rhodochrosite (MnCO3) in R-3c (spins ferromagnetic) was studied in rSCAN, where its max. atomic spin moment ms equals 4.336 Bohr magnetons. Measurements on MnCO3 (calcite, R-3c) find an ordered moment of 5 μB (for Mn). Within PBE+U, F1 Mn3 Na1 O6 in R-3, #148 is found to have a max. atomic spin moment ms of 3.330 Bohr magnetons. EuNi2Ga3 in Cmcm was studied in PBE+U, where its max. atomic spin moment ms equals 6.730 Bohr magnetons. Within HSE03, Cu1 Mg1 O3 Zn1 in P3m1, #156 (at the lattice parameters of MgCdZnO3) is found to have a max. atomic spin moment ms of 0.641 Bohr magnetons. Nd2 Ni1 O4 in I4/mmm, #139 was studied in HSE06 hybrid DFT (remark: not the ground state), where its max. atomic spin moment ms equals 2.891 Bohr magnetons. Measurements on Nd2 Ni1 O4 (P42/ncm) find an ordered moment of 3.2 μB (for Nd, at 1.5 K, by neutron diffraction, on a polycrystal). Within DFT (PBE), a sheet of Cr1 I3 is found to have a max. atomic spin moment ms of 2.781 Bohr magnetons. Cr1 F12 Na4 Pt1 in R-3m, #166 was studied in r2SCAN meta-GGA, where its max. atomic spin moment ms equals 1.687 Bohr magnetons. Co2 Cs2 O7 Sb2 in C2/m, #12 was studied in r2SCAN meta-GGA, where its max. atomic spin moment ms equals 2.870 Bohr magnetons. Hf4NiAs in P4/mcc was studied in DFT (PBE), where its max. atomic spin moment ms equals 0.000 Bohr magnetons. Within DFT-LDA, MnCl3 in R3 is found to have a max. atomic spin moment ms of 4.052 Bohr magnetons. Cr2 Mg1 O4 in Cmc21, #36 was studied in DFT (PBE), where its max. atomic spin moment ms equals 2.298 Bohr magnetons. Experiment gives Cr2 Mg1 O4 (I41/amd) an ordered moment of 1.63 μB (for Cr, neutron powder diffraction). Within DFT (PBE), ordered Ta0.5Nb2.5Co5C2 in P4/m, #83 is found to have a max. atomic spin moment ms of 0.740 Bohr magnetons. ordered MnSe0.5Te0.5 in R3m, #160 (spin-polarized, FM) was studied in LAK, where its max. atomic spin moment ms equals 4.479 Bohr magnetons. Within DFT (PBE), Lu2YFe in Pnma is found to have a max. atomic spin moment ms of 0.000 Bohr magnetons. Within r2SCAN meta-GGA, MnAl2O4 spinel is found to have a max. atomic spin moment ms of 4.436 Bohr magnetons. As measured, it has an ordered moment of 3.58 μB (spinel, for Mn, 4.2 K, tetrahedral site, inversion 0.042, not corrected for inversion, neutron diffraction). Within PBE+U, orthorhombic Ca3Mn2O7 in Cmc21, #36 is found to have a max. atomic spin moment ms of 3.100 Bohr magnetons.